When orthorhombic WMoSe₄ [Pmmn] (-3% [001] uniaxial strain) is calculated with PBE+D3(BJ), the lowest optical phonon frequency at Γ (imaginary shown as negative) is 27.85 1/cm.
When tetragonal SbGa₂AlN₄ [P4̄2m] is calculated with LDA (remark: doubtful: it includes the strain energy of another functional's geometry), the heat of formation is -0.42 eV per atom.
When cubic AsTe [Fm3̄m] (+1% (111) biaxial strain, out-of-plane dimension fixed) is calculated with r²SCAN, the computed energy gap is 0.00 eV.
We ran GGA-PBE on ZrSi2C3 [P63mc] and found that its volume per atom is 12.4 A^3/atom.
When tetragonal niobium dioxide [P4₂/mnm] (in the VO₂ lattice) is calculated with revTPSS, the density of states within about 0.2 eV of the Fermi energy is 0.489 states/eV per atom.
When monoclinic FeNi₄ [C2/m] (+0.8% [100] uniaxial strain) is calculated with CHGNet 0.3.0 (machine-learned potential), the volume per atom is 10.9 A^3/atom.
We ran PET-OMat-S+D3(BJ) (machine-learned potential) on Zn3In2S6 [P3m1] (+1.5% uniaxial strain along [1-100]) and found that its volume per atom is 21.5 A^3/atom. Measurements on unstrained Zn3In2S6 (P3m1) find a volume of 22.29 Å³/atom (diffraction).
When tetragonal Ta₂WC₃ [I4/mmm] is calculated with PET-OMat-S (machine-learned potential), the volume per atom is 11.0 A^3/atom.
We ran GGA-PBEsol on ScCuOTe [Pmm2] (+3% biaxial strain in the (001) plane, other dimensions held) and found that its lowest optical phonon frequency at Γ (imaginary shown as negative) is 46.01 1/cm.
We ran MACE-MPA-0 (machine-learned potential) on cubic Ca₆BiSiN₂ [Fm3̄m] and found that its speed of sound (longitudinal, polycrystalline) is 5.072 km s⁻¹, its polycrystalline shear wave velocity is 3.071 km s⁻¹ and its Debye temperature from elastic constants is 351.7 K.
When ReTcB4 [C2/m] (-1.5% biaxial strain in the (001) plane) is calculated with MACE-MPA-0 (machine-learned potential), the strain energy is 8.954 meV per atom and the ⟨σ_∥⟩ (tension positive) is -10.99 GPa.
We ran GGA-PBE on monoclinic Sn₃GeO₈ [Cm] (in the Ti₃GeO₈ lattice) and found that its computed energy gap is 1.55 eV.
When hexagonal MoWTe₄ [P6̄m2] is calculated with rev-vdW-DF2 (remark: doubtful), the directional harmonic mean hole mass ⟨1/m_h*⟩⁻¹ is 1.444 m₀.
We ran PBEsol+U on MnSiN2 [Pna21] (spins ferromagnetic) and found that its net magnetic moment μ is 1.25 μB per atom.
We ran GGA-PBEsol on trigonal NbCo₂ [P3̄m1] (in the VCo₂ lattice) and found that its ⟨d_NN⟩ is 2.379 Å and its average of the 12 shortest interatomic distances from the Nb site is 2.546 Å.
When tetragonal molybdenum borocarbide [I4̄m2] is calculated with optB86b-vdW (remark: doubtful: it includes the strain energy of another functional's geometry), the heat of formation is 0.07 eV per atom.